{"formula": "FeVSi2", "sg": "P21", "xc": "LDA", "density of states within about 0.2 eV of the Fermi level [states/eV per atom]": 0.819}
{"formula": "TiSeTe", "sg": "P3m1", "case": "sheet, 2 layers", "xc": "rev-vdW-DF2", "remark": "doubtful", "work function [eV]": 5.0}
{"formula": "cubic Al1 B3 P4", "sg": "No. 215", "xc": "PBEsol", "volume [Å³/atom]": 14}
{"formula": "TaPt3S2Se6", "sg": "Pm", "case": "N substituting for S (next to 2 Pt and 1 Ta), 1 in 6", "xc": "PBE+D3(BJ)", "density of states within about 0.4 eV of the Fermi level [states/eV per atom]": 0.259}
{"formula": "rhombohedral ordered InP0.5Sb0.5", "sg": "No. 160", "xc": "r²SCAN", "lattice constant a [Å]": 4.402, "lattice constant c [Å]": 21.68}
{"formula": "15R-SiC", "case": "Sb replacing Si (site 1 of 5), sublattice concentration 1/20", "xc": "PBEsol", "lattice constant a [Å]": 3.105, "lattice constant c [Å]": 38.04, "mean distance from the doped site to its 4 nearest neighbours [Å]": 2.066, "change in volume per atom [%]": 2.275}
{"formula": "Na6B2Se5S", "sg": "P1", "xc": "r²SCAN", "mean distance from Se to its nearest neighbour [Å]": 1.985}
{"formula": "rhombohedral CaHfAs2 (calcium hafnium arsenide)", "sg": "No. 166", "case": "neutral missing Ca atom, biaxial ε_∥ = -0.5% in (0001) ({111} in cubic indices), 28 atoms/cell, μ_i from the pure elements", "xc": "PBE", "formation energy [eV]": 3.6}
{"formula": "tetragonal SrAg2Ge2 (strontium silver germanide)", "sg": "No. 139", "case": "Ba replacing Sr, sublattice concentration 1/5", "xc": "WC", "density of states within about 0.4 eV of the Fermi level [states/eV per atom]": 0.334}
{"formula": "In6As5Sb", "sg": "Pm", "case": "Si substituting for As (site 4 of 5), 1 in 10", "xc": "r²SCAN", "substitution energy [eV]": 1.7}
{"formula": "Ga5P2AsSb2", "sg": "Cm", "case": "neutral P vacancy (site 1 of 2), 30-atom cell, from the pure elements", "xc": "PBE", "remark": "doubtful: it includes the strain energy of another functional's geometry", "formation energy [eV]": 2.4}
{"formula": "Ga4SeS3", "sg": "P3m1", "case": "Zn substituting for Ga (site 4 of 4), 25% Zn", "xc": "PBE+D3(BJ)", "lattice constant a [Å]": 3.703, "lattice constant c [Å]": 14.96, "mean distance from the doped site to its 4 nearest neighbours [Å]": 2.306, "change in volume per atom [%]": -0.037}
{"formula": "rocksalt RbH (110)", "case": "4.2 Å slab", "xc": "TPSS", "ionization energy [eV]": 3.4}
{"formula": "3R-MoSe2", "case": "two-dimensional (2D) nanosheet, 1 ML", "xc": "optB88-vdW", "ionization energy [eV]": 5.4}
{"formula": "SrPdZnSi2", "sg": "I-4m2", "case": "(100) surface, 8.5 Å film", "xc": "PBE", "surface energy [J/m2]": 1.0}
{"formula": "GeSnO4", "sg": "P21/c", "case": "(001) surface, 7.7 Å film", "xc": "PBE", "surface energy [J/m2]": 1.2}
{"formula": "triclinic Nb1 S2 Se6 W3", "sg": "No. 1", "xc": "PBE+D3(BJ)", "lattice constant a [Å]": 3.284, "lattice constant b [Å]": 5.685, "lattice constant c [Å]": 12.95}
{"formula": "CoPdAs", "sg": "Pnma", "case": "(010) surface, 3.7 Å film", "xc": "PBEsol", "remark": "doubtful: it includes the strain energy of another functional's geometry", "surface energy [J/m2]": 1.6}
{"formula": "tetragonal LaAuSb2 (lanthanum gold antimonide)", "sg": "No. 129", "experiment": "a = 4.434, c = 10.472 Å (tetragonal ZrCuSi2 type, powder XRD)", "xc": "LDA", "lattice constant a [Å]": 4.394, "lattice constant c [Å]": 10.28, "density [g/cm³]": 9.695, "mean distance to the nearest neighbour [Å]": 2.991, "shortest distance between two atoms [Å]": 2.823}
{"formula": "orthorhombic ordered TiSi0.5Ge0.5O4", "sg": "No. 71", "case": "Er replacing Ti, sublattice concentration 1/6", "xc": "PBEsol", "largest spin moment on one atom [μB]": 3.081}
{"formula": "rhombohedral Al4HfZrC5 (aluminum hafnium zirconium carbide)", "sg": "No. 160", "xc": "r²SCAN", "lattice constant a [Å]": 3.328, "lattice constant c [Å]": 40.89}
{"formula": "cubic MnPtSb (manganese platinum antimonide)", "sg": "No. 216", "experiment": "volume = 19.96 Å³/atom (diffraction)", "xc": "PET-OMat-S (machine-learned potential)", "volume [Å³/atom]": 20}
{"formula": "monoclinic Pb5SnO6 (lead tin oxide)", "sg": "No. 6", "case": "two-dimensional (2D) nanosheet, thickness of 2 layers", "xc": "PBE0@PBE", "theoretical band gap [eV]": 3.2}
{"formula": "trigonal ordered MgSe0.25Te0.75 (11-20)", "sg": "No. 156", "case": "9.0 Å slab", "xc": "PBE", "electron affinity [eV]": 3.3}